## KScS$_{2}$ [P-3m1, No. 164]
r2SCAN meta-GGA results
electron effective mass m*: 0.85 m0

## Sn2Cd2STe2Se [Pm], on the lattice of Sn2Ge2STe2Se
rVV10 results
calculated band gap: 0.00 eV

## ordered Cd$_{0.8}$Zn$_{0.2}$Se$_{0.2}$Te$_{0.8}$ [R3m, No. 160]
r2SCAN meta-GGA results
remark: without LO-TO splitting
ω$_{max}$(Γ): 190 cm-1

## W$_{2}$IrRu [P4/mmm, No. 123]
r2SCAN meta-GGA results
DOS near E$_{F}$ (about ±0.2 eV): 0.703 states/eV per atom
Fermi-surface average of v$_{F}$: 5.891 10⁵ m/s
directionally averaged bare plasma frequency: 7.668 eV
unscreened plasma energy in the basal plane: 8.323 eV
bare c-axis plasma frequency ω$_{p}$,c: 6.151 eV
mean ρ$_{0}$ × λ over crystal directions: 6.154 10⁻¹⁶ Ω m²

## Cs$_{3}$ClI$_{2}$ [P-3m1, No. 164]
LDA (VWN) results
calculated smallest direct gap: 3.541 eV

## TaWMo$_{2}$N$_{4}$ [Pmm2, No. 25]
DFT (PBEsol) results
bulk modulus K: 377 GPa

## KNa$_{2}$AsS$_{4}$ [I-42m, No. 121]
HSE06 hybrid DFT results
formation energy from the elements: -0.91 eV/atom

## ordered Mg$_{0.5}$Cd$_{0.5}$O [R-3m, No. 166]
vdW-DF2 results
cell volume per atom: 12.1 Å3/atom

## TiSiO$_{4}$ [P6$_{3}$mc, No. 186]
DFT (PBEsol) results
remark: without LO-TO splitting
ω$_{max}$(Γ): 1125 cm-1

## Cr$_{3}$Bi$_{2}$ [R-3m, No. 166]
r2SCAN meta-GGA results
lowest q = 0 optical phonon frequency ν$_{opt}$ (minus sign if imaginary): 71.67 cm-1

## A15 V3As [Pm-3n]
HISS results
lowest q = 0 optical phonon frequency ν$_{opt}$ (minus sign if imaginary): 160.9 cm-1

## Tl$_{2}$SeI$_{4}$ [I4/mmm, No. 139]
PET-OMAD-S (machine-learned potential) results
bulk modulus K: 13 GPa

## MgNbRuNi [F-43m, No. 216]
SevenNet-l3i5 (machine-learned potential) results
formation energy from the elements: -0.25 eV/atom

## LiIn$_{2}$AsTe$_{2}$ [I-4m2, No. 119]
PET-OMAD-S (machine-learned potential) results
elastic modulus C$_{44}$: 17.78 GPa
Poisson's ratio (Voigt–Reuss–Hill average): 0.302
longitudinal sound velocity v$_{l}$ (polycrystalline): 3.267 km/s
transverse acoustic velocity v$_{T}$ in polycrystalline form: 1.740 km/s
Debye temperature from elastic constants: 184.7 K

## CaTe [P6$_{3}$/mmc, No. 194], +0.5% [1-100] uniaxial strain
r2SCAN meta-GGA results
elastic strain energy: 0.130 meV per atom
uniaxial stress σ (positive in tension): 0.278 GPa

## SnTaS$_{3}$Se [P3m1, No. 156]
r²SCAN+rVV10 results
remark: without LO-TO splitting
ω$_{max}$(Γ): 359 cm-1

## NbWMo$_{3}$ [Cmcm, No. 63]
r2SCAN meta-GGA results
remark: doubtful
alloy formation enthalpy from the I4/mmm parent compounds W$_{2}$Mo$_{3}$ and Nb$_{2}$Mo$_{3}$: -17.59 meV per atom

## Hf$_{4}$N [Pm-3m, No. 221], -1.5% [001] uniaxial strain
HSE06 hybrid DFT results
DOS near E$_{F}$ (about ±0.2 eV): 0.769 states/eV per atom
elastic strain energy: 2.312 meV per atom
uniaxial stress σ (positive in tension): -2.777 GPa

## CaNiPN [P4/nmm, No. 129]
DFT (PBEsol) results
lowest q = 0 optical phonon frequency ν$_{opt}$ (minus sign if imaginary): 158.9 cm-1
phonon-limited in-plane resistivity ρ$_{ab}$ at room temperature: 21.05 μΩ-cm
ρ$_{ph}$(300 K) along c: 90.02 μΩ-cm
electron-phonon coupling constant λ: 0.307
electron MFP at room temperature: 6.229 nm

## YPdZn [Cmcm, No. 63]
DFT-LDA results
calculated band gap: 0.00 eV

## ScInO$_{3}$ [R-3, No. 148]
PBEsol0 results
calculated smallest direct gap: 5.715 eV

## TiVC [I-42d, No. 122]
PET-MAD-S 1.6 (machine-learned potential) results
cell volume per atom: 12.0 Å3/atom

## CaRuIrSi$_{2}$ [I-4m2, No. 119]
MACE-MPA-0 (machine-learned potential) results
remark: without LO-TO splitting
ω$_{max}$(Γ): 369 cm-1

## ReMn2Ga [Fm-3m]
HSE06 hybrid DFT results
bulk modulus K: 288 GPa

## ordered Rh$_{2}$NiAl$_{0.5}$In$_{2.5}$ [I4/mmm, No. 139]
MACE-MPA-0 (machine-learned potential) results
lowest q = 0 optical phonon frequency ν$_{opt}$ (minus sign if imaginary): 69.61 cm-1

## BeCdSeTe [Pmm2], +0.5% biaxial strain in the (100) plane
r2SCAN meta-GGA results
remark: without LO-TO splitting
ω$_{max}$(Γ): 456 cm-1

## rock-salt CdS [Fm-3m], +4.5% uniaxial strain along [001], other dimensions held
HSE06 hybrid DFT results
⟨d$_{NN}$⟩: 2.727 Å
minimum first-shell distance around S: 2.727 Å
first-shell S bond distance (max.): 2.849 Å

## BaSrBi2B2S8 [Cm]
r2SCAN meta-GGA results
remark: doubtful: the cell and its end members may not have kept one structure
alloy formation enthalpy from the C2/m parent compounds BaBiBS$_{4}$ and SrBiBS$_{4}$: 1.488 meV per atom

## Zr4Ag3In [P4/mmm]
HSE06 hybrid DFT results
remark: without LO-TO splitting
ω$_{max}$(Γ): 209 cm-1

## Al [Fm-3m, No. 225]
DFT (PBEsol) results
cell volume per atom: 16.2 Å3/atom
experiment: volume = 16.60 Å³/atom (diffraction)

## ordered Si$_{0.5}$Ge$_{0.5}$O$_{2}$ [P1, No. 1], biaxial ε$_{∥}$ = -0.5%, (100) plane
r2SCAN meta-GGA results
cell volume per atom: 12.9 Å3/atom

## MgPtCuIn [F-43m, No. 216]
PET-OMAD-S (machine-learned potential) results
bulk modulus K: 114 GPa